Lattice constant a: calculated and measured

alpha-Hg3S2Cl2
- calculated, HSE: 9.123 Å
- calculated, r²SCAN: 9.051 Å
- calculated, GGA-PBE: 9.202 Å
- measured: 8.949 Å (diffraction)
- measured: 8.94 Å (cubic)

CsPrS2 (R-3m)
- calculated, GGA-PBEsol: 4.181 Å
- measured: 4.232 Å

double perovskite Ba2InTaO6
- calculated, HSE: 8.29 Å
- calculated, GGA-PBEsol: 8.27 Å
- calculated, r²SCAN: 8.314 Å
- measured: 8.296 Å
- measured: 8.282 Å

Tb2Co7B3 (P6/mmm)
- calculated, GGA-PBE: 5.033 Å
- measured: 5.057 Å (298 K)
- measured: 5.061 Å (298 K)